How well do first-principles methods describe Cs3In3(PO4)4 (C2/c)?

Volume. Experiment gives 15.79 Å³/atom (293 K, diffraction). Calculations give 16.02 Å³/atom with r2SCAN meta-GGA.